r²SCAN run on Cu2SiSe3 (110) surface (space group Cc) finished: surface energy γ = 0.36 J/m^2
r2SCAN+rVV10 run on GeSiTe3 (space group P-31m) finished: magnetization M = 0.00 μB/atom
PBE0 run on Li3LuCl6 (space group C2) finished: PBE0 band gap = 7.60 eV
r²SCAN run on ScPt2Cu (111) surface (space group P4/mmm) finished: E_ads(H) from r2SCAN = -0.61 eV
r2SCAN+rVV10 run on KMnAs (space group P4/nmm), (001) surface finished: VBM depth below vacuum = 1.63 eV
HSE06+D3 run on chalcopyrite CdSnP2 (space group I-42d) finished: magnetization M = 0.00 μB/atom
r²SCAN run on Ti4MnRu3 (210) surface (space group P4/mmm) finished: surface energy γ = 2.79 J/m^2
HSE06+D3 run on RuW7S16 (space group Amm2) finished: V/N = 16.8 Å³/atom
r²SCAN run on Bi3GaS6 (space group Cmc2_1), neutral Bi vacancy finished: total magnetic moment difference (cell with one vacancy minus perfect cell) = 1 Bohr magnetons
r²SCAN run on NdCo2Ge2 (space group I4/mmm), (001) surface finished: work function φ = 2.26 eV
HSE06+D3 run on Pb15ZnO16 (space group Cm) finished: magnetization M = 0.00 μB/atom
PBE0 run on ZnHfF6 (space group Fm-3m) finished: formation energy per atom = -3.43 eV/atom
r²SCAN run on Ti8CN3 (space group Cmmm) finished: K0 = 211 GPa
r2SCAN+rVV10 run on Bi11In20MoSe48 (space group P1) (remark: with spin-orbit coupling) finished: energy relative to the most stable decomposition products = 106 meV atom⁻¹
r2SCAN+rVV10 run on α-BaZn2As2 finished: crystal density = 6.09 g/cm³, energy relative to the most stable decomposition products = -121 meV atom⁻¹, cohesive energy of the solid = 3.18 eV/atom
r²SCAN run on TaMnB3 (010) surface (space group Cmcm) (remark: on (010), O next to Mn, H to B and Mn) finished: dissociation barrier of adsorbed H2O (r2SCAN) = 0.79 eV, r2SCAN activation energy for H2O dissociation from the gas phase = 0.29 eV, energy of the H2O dissociation transition state with the r2SCAN functional = 0.292 eV
r²SCAN run on ScZr3N4 (space group Pm-3m), interstitial P finished: change in total magnetization of the cell upon insertion of one P atom = 0.00 Bohr magnetons
r²SCAN run on Th5NiBi3 (space group P63/mcm), (0001) surface, no spin finished: work function φ = 3.08 eV
r²SCAN run on Y4HfN5 (10-17) surface (space group R-3m) finished: surface energy γ = 1.50 J/m^2
r²SCAN run on ordered Co3Ge0.5Si0.5 (space group P4/mmm), Zn at infinite dilution finished: relaxation volume of Zn on the Si site = 2.8 Å³
r²SCAN run on Nb4MoSn2Si (space group I4/mcm), (110) surface finished: surface energy γ = 1.71 J/m^2
DD-r2SCANH with spin-orbit coupling run on pyroxene-type BiGaO3 finished: smallest vertical gap relative to the band gap Eg, both from DD-r2SCANH = 0.05 eV
r²SCAN run on Zr3Ir (space group I-42m) finished: V/N = 20.8 Å³/atom; vs measured: volume 20.59 Å³/atom (diffraction)
r2SCAN+rVV10 run on Th6Mn23-type Hf6Co23 finished: V/N = 12.7 Å³/atom
r²SCAN run on Y2TiN3 (space group Immm) finished: magnetization M = 0.00 μB/atom
r²SCAN run on rock-salt HfC (space group Fm-3m) finished: fully quasi-harmonic mean linear thermal expansivity at T = 300 K computed with r2SCAN = 5.7 ppm/°C, proportion of the positive part of the thermal expansion coefficient α at 300 K cancelled by phonons with Grüneisen parameter γ < 0, from the r2SCAN functional = 0.00 %; vs measured: linear thermal expansion coefficient 6.6 10⁻⁶/K (fcc)
r²SCAN run on LiV72Ge23N24 (space group Fmm2) (remark: the magnetic order is undecided) finished: maximum local moment m_max = 0.73 Bohr magnetons, magnetisation μ0M = 0.01 T, magnitude of the spin polarisation P at the Fermi energy = 2 %
PBEsol run on TiNb7 (116) surface (space group I4/mmm) finished: work function φ = 4.21 eV
r²SCAN run on Ag8Zn4Sc3MoF28 (10-1) surface (space group Pm) (remark: may be polar) finished: surface energy γ = 0.47 J/m^2
r2SCAN+rVV10 run on CsK4CuAs2 (space group P6_3/mmc) finished: particle elongation (Gibbs–Wulff construction) = 1.03, degree of flatness of the equilibrium particle shape = 1, dominant facet family's share of the equilibrium crystal shape (ECS) area = 38 %, mean specific surface energy of the Wulff polyhedron = 0.311 J/m^2, energy of formation of a 5 nm nanocrystal = -0.374 eV/atom, sphericity of the equilibrium crystal shape = 0.89
r2SCAN+rVV10 run on HgCdTeSe (space group R3m), neutral Se vacancy finished: total magnetic moment difference (cell with one vacancy minus perfect cell) = 0.00 Bohr magnetons
r2SCAN+rVV10 run on MgHg2Te3 (space group Cc), neutral Te vacancy finished: total magnetic moment difference (cell with one vacancy minus perfect cell) = 0.00 Bohr magnetons